Simulation summary

compound & space group & theory & calculated band gap [eV] & observed \\
\hline
CuPt-ordered GaAs0.5P0.5 & R3m & HSE06 hybrid DFT & 1.81 & GaAs0.5P0.5 (alloy, F-43m): band gap 2.0 eV (300 K) \\